First-principles data

- ordered InSe0.625S0.375 (Cm): HSE06@PBE theoretical direct gap Eg,dir 1.248 eV
- Ba3ZrSn2O9 (P4/mmm), at a pressure of 8 GPa: PBEsol theoretical band-gap energy 2.02 eV
- Pb2Bi2Te5 (P-3m1): rVV10 formation enthalpy -0.25 eV per atom [experimental value: formation enthalpy -225 kJ/mol]
- In3ScO6 (R32): PBEsol formation enthalpy -2.14 eV per atom
- GeY2Te4 (I-4m2): PET-OMat-S (machine-learned potential) (remark: without LO-TO splitting) top zone-centre optical mode 164 cm-1
- Hf4N3 (I4/mmm), ε = +1.5% along [001], all other strain components zero: PBEsol mean distance to the closest neighbouring atom 2.216 Å, d_min(Hf–first shell) 2.178 Å, maximum first-shell Hf–neighbour separation r_max 2.292 Å
- HfSiO4 (Cmmm): PBEsol (remark: doubtful) length of lattice vector a 6.329 Å, mean distance d_avg of the 6 nearest atoms from the Hf site 2.049 Å
- Ti2VCN2 (P-3m1): r2SCAN (remark: doubtful) average DOS within approximately ±0.2 eV of the Fermi level 0.458 states/eV per atom
- HfZrS4 (I-4m2): PBE crystallographic density Dx 4.573 g cm⁻³, mean distance to the closest neighbouring atom 2.533 Å, length of lattice vector a 5.061 Å, cell parameter along the c axis 11.28 Å, mean distance d_avg of the 3 nearest atoms from the S site 2.543 Å
- ordered Hf0.25Zr0.25Ti0.5O2 (Pm), under uniaxial strain of +1% in the [001] direction: RPBE theoretical direct gap Eg,dir 3.453 eV
- Ti3MoSi3Ge (Pm): PBEsol d_min(Ti–first shell) 2.507 Å, maximum first-shell Ti–neighbour separation r_max 2.961 Å
- Sn2SSe3 (P-6m2), on the lattice of W2SSe3: PBE+D3(BJ) (remark: without LO-TO splitting) top zone-centre optical mode 300 cm-1
- β-tin Si (I41/amd), -1.2% uniaxial strain along [110]: PBE lowest zone-center optical phonon frequency (negative if imaginary) 142.5 cm-1
- Cs2CdPbBr6 (Fm-3m), biaxially strained by +2% in the (001) plane, cell otherwise fixed: PBE reciprocal of the direction-averaged inverse hole effective mass 0.528 m_0
- rock-salt InN: PBE+D4 (remark: doubtful: it includes the strain energy of another functional's geometry) energy difference ΔE with respect to the wurtzite phase 166.4 meV per atom
- 1T-TiSe2 (P-3m1), +2% biaxial strain parallel to (0001): r²SCAN+D3(BJ) volume 22.3 Å³ per atom [experimental value: unstrained TiSe2 (P-3m1): volume 21.60 Å³/atom (diffraction)]
- ordered Hf0.5Zr0.5N (P-6m2), under uniaxial strain of +1.2% in the [0001] direction: vdW-DF-C09 average DOS within approximately ±0.2 eV of the Fermi level 0.296 states/eV per atom, strain-induced change in total energy 2.917 meV per atom, stress along the uniaxial loading direction (positive for tension) 6.040 GPa
- LiNbMoO6 (R3): PET-OMat-S (machine-learned potential) lowest zone-center optical phonon frequency (negative if imaginary) 123.5 cm-1
- hexagonal Li3P (P6_3/mmc): PBE volume 14.6 Å³ per atom [experimental value: volume 14.63 Å³/atom (167 K, diffraction)]
- SnZnO2 (Pm), at a pressure of 4 GPa: PBE+D3(BJ) volume 13.9 Å³ per atom
- InGaAlP3 (Imm2), +3% biaxial strain in the (001) plane: PBE length of lattice vector a 4.110 Å, unit cell dimension b 4.116 Å, cell parameter along the c axis 16.50 Å, crystallographic density Dx 3.623 g cm⁻³, mean distance to the closest neighbouring atom 2.449 Å, d_min(Al–first shell) 2.418 Å
- wurtzite AlAs (P63mc): TPSS (remark: without LO-TO splitting) top zone-centre optical mode 355 cm-1 [experimental value: AlAs (zinc blende, F-43m): highest zone-centre phonon 363 cm⁻¹ (Raman)]
- defect chalcopyrite ZnGa2S4: PBE+D4 volume 20.4 Å³ per atom
- trigonal Te (P3121): vdW-DF-cx (remark: doubtful) shear modulus (VRH average) 22.96 GPa, aggregate Young's modulus Y (VRH) 57.02 GPa, C11 54.37 GPa, C12 13.27 GPa, C13 34.02 GPa, C33 86.13 GPa [experimental value: shear modulus 16 GPa (trigonal), Young's modulus 41 GPa, C11 32.57 GPa (single crystal), C12 9 GPa (single crystal, 293 K, ultrasonic), C13 25 GPa (trigonal, single crystal), C33 70.8 GPa (trigonal, single crystal, 298 K)]